{"formula": "NbNaNCl", "sg": "P6̄m2", "xc": "PBEsol", "lattice constant a [Å]": 3.095, "lattice constant c [Å]": 14.14, "density [g/cm³]": 4.681, "mean distance to the nearest neighbour [Å]": 2.387}
{"formula": "AuLaO₂", "sg": "R3̄m", "xc": "PBE", "formation energy [eV per atom]": -2.2}
{"formula": "Pd₂CaP₂", "sg": "I4/mmm", "xc": "PBE", "lattice constant a [Å]": 4.180, "lattice constant c [Å]": 9.713, "density [g/cm³]": 6.161, "mean distance to the nearest neighbour [Å]": 2.498, "expt.": "a = 4.138 Å (powder X-ray diffraction)"}
{"formula": "Na2TaNbO6", "sg": "R3", "xc": "r2SCAN", "electron effective mass [electron masses]": 0.75}
{"formula": "GaSc₂YN₄", "sg": "R3̄m", "xc": "TPSS", "volume [Å³ per atom]": 12}
{"formula": "SnMnTe₃", "sg": "R3", "xc": "MACE-MPA-0 (machine-learned potential)", "remark": "doubtful: it relaxed to a cell whose proportions differ from the given one's by over 8%", "formation energy [eV per atom]": -0.2}
{"formula": "FeMoB₂", "sg": "Pmc2₁", "xc": "PBE", "magnetic moment [μB per atom]": 0.4}
{"formula": "LiAlH4", "sg": "I41/a", "xc": "PBEsol+D3(BJ)", "remark": "without LO-TO splitting", "highest zone-center phonon [cm⁻¹]": 1738, "expt.": "LiAlH4 (alpha, monoclinic, P21/c): highest zone-centre phonon 1829 cm⁻¹ (powder, 300 K, Raman spectroscopy)"}
{"formula": "AlInAsSb", "sg": "R3m", "case": "at a pressure of 2 GPa", "xc": "WC", "remark": "doubtful: the gap is so narrow that the bands may be crossed or inverted", "calculated band gap [eV]": 0.0}
{"formula": "SiGe", "sg": "C2/c", "xc": "GFN1-xTB (tight binding)", "electron effective mass [electron masses]": 0.31}
{"formula": "Na3SbS4", "sg": "I-43m", "case": "-2% uniaxial strain along [111]", "xc": "PBEsol", "lowest optical phonon at the zone centre (negative if imaginary) [cm⁻¹]": 56.98, "mean electronic relative permittivity": 5.090, "long-wavelength refractive index (mean over directions)": 2.256}
{"formula": "InGaPSb", "sg": "Ima2", "xc": "PBEsol+D3", "energy relative to the Pmm2 order [meV/atom]": 2.966}
{"formula": "Sc5InN6", "sg": "C2/m", "case": "+0.5% biaxial strain in the (001) plane", "xc": "SevenNet-l3i5 (machine-learned potential)", "volume [Å³ per atom]": 12}
{"formula": "ReMoS₂Se₂", "sg": "P6̄m2", "case": "+1% strain along the [11̄00] axis, no transverse cell relaxation", "xc": "PBE+D3(BJ)", "mean distance to the nearest neighbour [Å]": 2.469, "shortest distance from Mo to its first shell of neighbours [Å]": 2.405, "longest distance from Mo to its first shell of neighbours [Å]": 2.411}
{"formula": "Ti₃SrBa₂O₉", "sg": "Cmmm", "case": "at a pressure of 20 GPa", "xc": "r2SCAN", "electron effective mass [electron masses]": 0.57}
{"formula": "TiSnMg₂O₆", "sg": "Pmm2", "xc": "LDA", "formation energy [eV per atom]": -2.5}
{"formula": "ZnCd₂STe₂", "sg": "Imm2", "case": "-2% equibiaxial strain in (001)", "xc": "PBE+D3", "calculated band gap [eV]": 0.5}
{"formula": "ZnMgO₂", "sg": "Cm", "case": "-1.5% uniaxial strain parallel to [100]", "xc": "LDA", "calculated band gap [eV]": 1.8, "expt.": "Mg0.5Zn0.5O (alloy): band gap 4.5 eV (film, metastable solid solution)"}
{"formula": "ZnCdCaO₃", "sg": "P3m1", "case": "-4.5% equibiaxial strain in (0001)", "xc": "PBEsol", "lattice constant a [Å]": 3.355, "lattice constant c [Å]": 17.64, "density [g/cm³]": 5.135, "mean distance to the nearest neighbour [Å]": 2.057, "shortest distance from Ca to its first shell of neighbours [Å]": 2.135, "longest distance from Ca to its first shell of neighbours [Å]": 2.237}
{"formula": "SnTaBa₂O₆", "sg": "P4/mmm", "xc": "PBEsol", "shear modulus (Hill average) [GPa]": 80.72, "Young's modulus (Hill average) [GPa]": 201.9, "elastic constant C11 [GPa]": 297.8, "elastic constant C12 [GPa]": 84.08, "elastic constant C13 [GPa]": 66.03, "elastic constant C33 [GPa]": 207.4}
{"formula": "CdZnSSe", "sg": "P3m1", "case": "+2.4% biaxial strain in the (0001) plane", "xc": "PBE+D3(BJ)", "volume [Å³ per atom]": 24}
{"formula": "Al₈CuAg₃", "sg": "C222", "case": "+1.6% equibiaxial strain in (001)", "xc": "PET-OMAD-S (machine-learned potential)", "energy relative to the unstrained cell [meV/atom]": 2.751, "mean in-plane stress, positive in tension [GPa]": 1.572}
{"formula": "AlSc₃YN₅", "sg": "Cm", "case": "+1% equibiaxial strain in (010)", "xc": "PBEsol", "volume [Å³ per atom]": 11}
{"formula": "Li2SrSnS4", "sg": "I-42m", "case": "-1.2% uniaxial strain along [100]", "xc": "PBEsol", "calculated smallest direct gap [eV]": 2.389, "expt.": "unstrained Li2SrSnS4 (I-42m): optical gap 3.1 eV (at an unstated temperature, from the absorption edge)"}